Computed values

gamma-lead tetragermanate, uniaxial strain ε = +3.6% along [100] by GGA-PBEsol -> volume 13 Å³/atom; vs experiment: unstrained PbGe4O9 (C2): volume 12.59 Å³/atom (diffraction)
Bi2Se2ICl in P3m1 by HSE06+D3 -> volume 33 Å³/atom
β-tin, uniaxial strain ε = +1.2% along [001] by r2SCAN meta-GGA -> volume 28 Å³/atom; vs experiment: unstrained Sn (I41/amd): volume 27.06 Å³/atom (298 K, diffraction)
Co2B (dicobalt boride) in Pnma by r2SCAN meta-GGA -> volume 9 Å³/atom; vs experiment: Co2B (I4/mcm): volume 8.85 Å³/atom (diffraction)
Rh4NiCu in P3m1 by PET-OMat-S (machine-learned potential) -> volume 13 Å³/atom
24R-silicon carbide in R3m by r2SCAN meta-GGA -> volume 10 Å³/atom; vs experiment: volume 10.37 Å³/atom (24-layer polytype, diffraction)
MgTiF6 (magnesium hexafluorotitanate) in P-31c, uniaxial strain ε = -1.5% along [0001] by PET-MAD-S 1.6 (machine-learned potential) -> volume 12 Å³/atom
PbTaNO2 in P4/mmm by SevenNet-l3i5 (machine-learned potential) -> volume 14 Å³/atom